Calculated properties

| Compound | Symmetry | System | Method | Result | experimental value |
|---|---|---|---|---|---|
| InAlPSb | R3m | +1% uniaxial strain along [11-20] | DFT (PBE) | wavenumber of the lowest-lying optical phonon at the Brillouin zone centre (negative if imaginary) 51.14 cm^-1 | - |
| rhombohedral lanthanum iron oxide | - | FM state | HSE03 | largest local spin magnetic moment μ_spin 4.245 μB | LaFeO3 (Pnma): ordered moment 4.65 μB (for Fe, 43 K, neutron powder diffraction) |